{"compound": "GaAl2N3", "space_group": "P3m1", "system": "-2% biaxial strain in the (0001) plane", "method": "DFT-PBEsol", "B0 [GPa]": 224}
{"compound": "hexagonal CdTe", "method": "DFT-PBEsol", "theoretical E_gap [eV]": 0.68, "expt.": "CdTe (P63mc): band gap = 1.47 eV (film, UV-Vis absorption)"}